| compound | symmetry | case | theory | remark | result | measured |
|---|---|---|---|---|---|---|
| ZnO | No. 156 | - | PBEsol | - | average volume per atom 11.8 Å³/atom | ZnO (P63mc): volume 11.80 Å³/atom (diffraction) |
| Zn2SnSiN4 | No. 82 | - | HISS | - | calculated Eg 3.62 eV | - |
| InGa4AlAs6 | No. 156 | - | PET-MAD-S 1.6 (machine-learned potential) | - | formation enthalpy -0.43 eV atom⁻¹ | - |
| BaSr2CaSeS3 | No. 6 | - | PBEsol | - | bulk elastic modulus 51 GPa | - |
| Ta2TiSi2C5 | No. 156 | (11-20) in-plane biaxial strain of -1.5% | PET-OMAD-S (machine-learned potential) | - | average volume per atom 12.1 Å³/atom | - |
| W3Nb | No. 40 | - | r²SCAN | - | mass density 16.11 g/cm3; mean NN distance 2.618 Å; lattice constant a 5.113 Å; lattice constant b 7.208 Å; c-axis lattice parameter 7.210 Å; avg. NN distance at the Nb site (14 neighbors) 2.966 Å | - |
| LiC2S2 | C2/m | - | MACE-MPA-0 (machine-learned potential) | without LO-TO splitting | top zone-centre optical mode 1347 cm-1 | - |
| Y2Pt3RhAl2 | No. 156 | - | PET-OMat-S (machine-learned potential) | - | bulk elastic modulus 121 GPa | - |
| SnGe3Si2N8 | R3m | - | PET-OMat-S (machine-learned potential) | without LO-TO splitting | top zone-centre optical mode 914 cm-1 | - |
| TiNb2Pt | P42/mmc | - | PBEsol+DMFT | - | largest paramagnetic-state d-shell local moment at long times 0.148 Bohr magnetons; highest instantaneous on-site magnetic moment of the d electrons 1.738 Bohr magnetons; mass enhancement factor 1.146 | - |
| NaRbO2 | No. 44 | - | HSE06 | - | calculated minimum direct energy gap 3.459 eV | - |
| CsIF2 | No. 194 | - | vdW-DF3-opt1 | - | calculated Eg 2.34 eV | - |
| MgSnO3 | No. 167 | - | PBEsol | - | average volume per atom 11.5 Å³/atom | - |
| TiPdCuIn | No. 216 | - | AM05 | - | density of states within about 0.2 eV of the Fermi energy 0.500 states/eV per atom; average Fermi velocity 3.256 10⁵ m/s | - |
| CoNi3Al2 | No. 10 | - | SevenNet-l3i5 (machine-learned potential) | - | formation enthalpy -0.45 eV atom⁻¹ | - |
| CaIn2TiO6 | R3 | - | PBEsol | - | lowest ω_opt(Γ) (< 0 if imaginary) 123.5 cm-1; average high-frequency dielectric constant 5.062; orientationally averaged refractive index in the long-wavelength limit 2.250; double refraction (ne − no) -0.089 | - |